Computed values

ScTaO4 (scandium orthotantalate) [P-4m2, No. 115], 10 GPa / LDA / average electron effective mass: 0.60 m0
SnPbCd2Zn4Te8 [Pm, No. 6], -1.2% equibiaxial strain in (010) / r2SCAN / longest Te bond length in the first coordination shell: 3.015 Å / relative change in the (010) interplanar spacing: 0.937 %
rock salt indium(II) selenide [Fm-3m, No. 225] / MACE-MPA-0 (machine-learned potential) / volume per atom: 26.5 Å3/atom
Au2InGaO4 [C2/m, No. 12], -1% [001] uniaxial strain / r2SCAN / longest Ga bond length in the first coordination shell: 2.041 Å / average transverse strain: 0.269 %
KZnP [P6_3/mmc, No. 194] / PET-OMat-S+D3(BJ) (machine-learned potential) / volume per atom: 23.8 Å3/atom [experiment: volume 24.48 Å³/atom (diffraction)]
FeCoPt [P3m1] / EAM (force field) / elastic tensor component C44: 43.98 GPa / νH: 0.374 / vL (polycrystal): 4.158 km s⁻¹ / polycrystalline transverse sound velocity: 1.862 km s⁻¹ / elastic-constant Debye temperature TD: 271.0 K
CoBi2Te4 [R-3m, No. 166] / rev-vdW-DF2 / formation enthalpy: -0.06 eV atom⁻¹
CsRbLi4Cl6 [C2/m, No. 12] / PBE / volume per atom: 24.5 Å3/atom